Simulation summary

We ran optB88-vdW on Sr2N (R-3m) and found that its volume is 29.0 Å³ per atom. We ran rigid-ion Morse (force field) on Sr2CaTi2O7 (I4mm) and found that its volume is 12.7 Å³ per atom. We ran PET-OMat-S (machine-learned potential) on SnGeSi₂O₈ (No. 1) and found that its volume is 17.6 Å³ per atom. When SnNCl (No. 156) (under uniaxial strain of -3% in the [1-100] direction) is calculated with PBE+D3, the volume is 18.7 Å³ per atom. When TaTiO₄ (No. 115) (external pressure of 4 GPa) is calculated with RPBE, the volume is 10.6 Å³ per atom. When Ta₂GeTe (No. 44) ((010)-plane biaxial strain: +1.5%) is calculated with CHGNet 0.3.0 (machine-learned potential) (remark: doubtful: it relaxed to a cell whose proportions differ from the given one's by over 8%), the volume is 20.8 Å³ per atom. We ran MACE-MPA-0 (machine-learned potential) on SnSi₁₁ (No. 8) (external pressure of 4 GPa) and found that its volume is 21.9 Å³ per atom. Experimentally, AlCu (C2/m) has a volume of 14.03 Å³/atom (diffraction). When AlCu (Fd-3m) is calculated with PET-MAD-S 1.6 (machine-learned potential), the volume is 13.3 Å³ per atom. We ran optB88-vdW on Sn₂SrSb₂ (No. 164) and found that its volume is 35.8 Å³ per atom. When W2MoS3Se3 (Cm) is calculated with GFN1-xTB (tight binding), the volume is 18.0 Å³ per atom. When In₃PAsSb (No. 44) is calculated with r2SCAN+D3(BJ), the volume is 29.2 Å³ per atom. In experiments on GeTe (Fm-3m), the volume is 26.81 Å³/atom (diffraction). We ran PBE on cubic GeTe (No. 225) and found that its volume is 27.2 Å³ per atom. When SnCu₂MgTe₄ (No. 82) (under uniaxial strain of -1.5% in the [001] direction) is calculated with MACE-MPA-0+D3(BJ) (machine-learned potential), the volume is 29.3 Å³ per atom. We ran SevenNet-0 (machine-learned potential) on Zn₂CuMgO₄ (No. 111) and found that its volume is 12.3 Å³ per atom. We ran PET-MAD-S 1.6 (machine-learned potential) on AuNa₂P (No. 63) (under uniaxial strain of -0.5% in the [001] direction) and found that its volume is 21.5 Å³ per atom. As measured, LaSb (Fm-3m) has a volume of 34.35 Å³/atom (diffraction). When B1 LaSb is calculated with PBE, the volume is 35.1 Å³ per atom. When ScGe₂TaO₆ (No. 225) is calculated with SevenNet-l3i5 (machine-learned potential), the volume is 12.9 Å³ per atom. When WO3 (P4/nmm) is measured, the volume is 13.83 Å³/atom (diffraction). When WO3 (P4/nmm) is calculated with WC, the volume is 13.9 Å³ per atom. We ran LDA on monoclinic InSe (No. 12) and found that its volume is 24.7 Å³ per atom. When Mo₂Hf₂CN₃ (No. 187) is calculated with PET-MAD-S 1.6 (machine-learned potential), the volume is 11.1 Å³ per atom. In experiments on Si3N4 (P63/m), the volume is 10.39 Å³/atom (200 K, diffraction). We ran GFN1-xTB (tight binding) on β-Si3N4 (P63/m) and found that its volume is 11.3 Å³ per atom. Measurements on unstrained AlCs3F6 (Fm-3m) find a volume of 20.26 Å³/atom (diffraction). When cubic AlCs₃F₆ (under uniaxial strain of -0.5% in the [110] direction) is calculated with PBEsol, the volume is 19.6 Å³ per atom. As measured, TaN (P6/mmm) has a volume of 11.31 Å³/atom (diffraction). We ran SCAN on cubic TaN and found that its volume is 10.5 Å³ per atom. Experimentally, HgSO4 (Pmn21) has a volume of 12.65 Å³/atom (diffraction). When HgSO₄ (No. 216) is calculated with PBE, the volume is 25.7 Å³ per atom.